First-principles data

compound & space group & experimental value & theory & volume [Å³ per atom] \\
\hline
Pd$_3$IrSc$_2$Ge$_4$ & P-4m2 & - & r2SCAN & 17.2 \\
C12H11NO3S2 & P21 & - & r2SCAN+rVV10 & 10.9 \\
Sn$_2$AgMgCa & I-4m2 & - & r2SCAN & 25.3 \\
Ni$_2$NaO$_4$ & Pc & - & r2SCAN+U & 11.0 \\
A15 Zr3Au & Pm-3n & volume = 20.64 Å³/atom (diffraction) & r2SCAN & 20.9 \\
K3BP2 & C2/c & volume = 29.20 Å³/atom (diffraction) & r2SCAN+rVV10 & 28.3 \\
Pd2AgAu & Imma & - & r2SCAN & 16.1 \\
SnAg$_2$RaS$_4$ & I222 & - & r2SCAN+rVV10 & 25.7 \\
Tl$_{13}$Na$_3$K$_8$ & R-3m & - & r2SCAN & 34.8 \\
Pt4Cu5 & I4/mmm & - & r2SCAN & 13.2 \\
AlCoZr$_4$ & I422 & - & r2SCAN & 19.7 \\
CaNiZnGe2 & I-4m2 & - & r2SCAN & 17.3 \\
ThCe$_3$K$_4$Se$_8$ & R-3m & - & r2SCAN+rVV10 & 30.9 \\
HfRb$_3$F$_7$ & Cm & - & r2SCAN & 19.8 \\
Ti8VGa2 & Immm & - & r2SCAN & 16.5 \\
SnGaMg$_{14}$ & P4/mmm & - & r2SCAN & 22.0 \\
Ni$_9$Zr$_2$Sc & P4/mmm & - & r2SCAN & 12.7 \\
PtRh$_2$Y$_3$ & P4/mmm & - & r2SCAN & 20.3 \\
RhLiNa$_2$O$_4$ & P2/m & - & r2SCAN & 10.4 \\
La3IrGa3Ge2 & P-62m & - & r2SCAN & 22.4 \\
Ga$_8$Mo$_3$ & C2/m & - & r2SCAN & 15.0 \\
Sn$_5$Ni$_4$Mg & C2/m & - & r2SCAN & 17.8 \\
Pd$_2$Nb & I4/mmm & - & r2SCAN & 15.9 \\
MgPt2Zn2 & C2/m & - & r2SCAN & 14.8 \\
FeRuP & P4/nmm & - & r2SCAN & 12.3 \\
C6H4AgN3O3 & P-1, no. 2 & volume = 10.12 Å³/atom (153 K, diffraction) & r2SCAN+rVV10 & 9.6 \\
PuScRa$_2$O$_6$ & Fm-3m & - & r2SCAN & 15.7 \\
SrGdCuTeSe2 & Cmcm & - & r2SCAN+rVV10 & 26.9 \\
Al$_6$Zn$_2$Ag$_3$ & R-3m & - & r2SCAN & 16.0 \\
KCN & Cc & - & r2SCAN & 22.5 \\
BaMg5Au2 & Immm & - & r2SCAN & 24.8 \\
VSe2 & P21/m & - & r2SCAN+rVV10 & 20.8 \\